Calculated properties

| Crystal | Space group | Case | Theory | Remark | Result | experiment |
|---|---|---|---|---|---|---|
| InN | F-43m | +1.2% uniaxial strain along [111] | DFT-PBEsol | - | volume 15.6 Å³ per atom | unstrained InN (P63mc): volume = 15.39 Å³/atom (diffraction) |
| Ti₃Ge | Pm3̄n, cubic | - | SevenNet-l3i5 (machine-learned potential) | without LO-TO splitting | highest zone-center phonon frequency 278 cm⁻¹ | - |